DFT results

LDA gives Nb₂AsP (Imm2) a mean atomic volume of 16.1 A^3/atom.
AM05 gives zinc-blende AlN a calculated electronic band gap of 3.19 eV. When it is measured, the band gap is 5.4 eV (zincblende, 298 K).
rev-vdW-DF2 predicts that a sheet of 1T-TiSe₂ (P3̄m1) (3 layers) has a density of states within about 0.2 eV of the Fermi energy of 0.288 states/eV per atom.
rev-vdW-DF2 gives a sheet of 1T-HfS₂ (3 layers) an E_vac − E_CBM of 5.38 eV.
PBEsol gives the (0001) surface of hexagonal close-packed Ni (16.1 Å film) a magnetization M of 0.64 μ_B/atom.
SevenNet-l3i5 (machine-learned potential) predicts that PdCo₃Si₄ (R3) has an elastic constant C44 of 45.43 GPa and a Voigt-Reuss-Hill Poisson ratio ν_VRH of 0.391.
MACE-MPA-0 (machine-learned potential) predicts that the Ga(Si) defect in Be₂SiGeAs₄ (I4̄) (1 in 5) has an energy of substitution of -0.05 eV.
HSE06 gives the (110) surface of rock-salt CaTe (Fm3̄m) (4.5 Å film) an E_vac − E_VBM of 5.24 eV.
GLLB-SC predicts that SnZnSe2 (R3m) (remark: doubtful) has an electron band mass of 0.37 m₀.
WC predicts that Ba3HfTi2O9 (P-3m1) has an electron band mass of 0.60 m₀.
PET-OMAD-S (machine-learned potential) gives AlGa₂InAs₄ (Cm) a bulk modulus B of 61 GPa.
LDA predicts that the (110) surface of Fe₂MnSi (Fm3̄m) (7.7 Å film) has a magnetization M of 0.51 μ_B/atom.
PET-OMAD-S (machine-learned potential) gives ZrHfBa₂S₆ (P2₁/c) a mean atomic volume of 24.1 A^3/atom.
LDA gives BAs (Fmm2) (remark: doubtful: the gap is so narrow that the bands may be crossed or inverted) a calculated smallest direct gap of 0.650 eV. As measured, BAs (zinc blende, F-43m) has a smallest direct gap of 4.12 eV (300 K, spectroscopic ellipsometry).
r²SCAN gives the (110) surface of YPtSb (F-43m) (6.9 Å film) a surface energy σ of 1.25 J m-2.
PBE gives the neutral As(In) defect in wurtzite InAs (P6₃mc) (under -3% of biaxial strain in the (0001) plane, 36-atom cell) an average outward displacement of the defect's nearest neighbors of -0.022 Å and a maximum host-atom displacement of 0.122 Å.